Calculated properties

| crystal | symmetry | functional | result | experiment |
|---|---|---|---|---|
| rock-salt tantalum carbide | - | AM05 | shear modulus (isotropic average) 234 GPa; E_iso 574 GPa; isotropic transverse contraction ratio 0.226; stiffness matrix element C11 793 GPa; stiffness matrix element C12 127 GPa; stiffness matrix element C13 127 GPa | shear modulus = 216 GPa (room-temperature experiment of Brown et al. 1966), Young's modulus = 560 GPa, Poisson's ratio = 0.24 (face centered cubic), C11 = 550 GPa (B1, single crystal, neutron data), C12 = 150 GPa (B1, single crystal, neutron data) |
| cesium magnesium tin selenide (Cs2MgSn3Se8) | P2_12_12_1 | optB88-vdW | ΔEf -0.78 eV per atom | - |